How well do first-principles methods describe double perovskite La2CoIrO6?

Band gap
- calculated, r2SCAN: 0.00 eV
- calculated, HSE06: 1.31 eV
- calculated, r²SCAN+U: 0.20 eV
- calculated, PBE+U: 0.00 eV
- experiment: 0.26 eV (thermal activation of resistivity)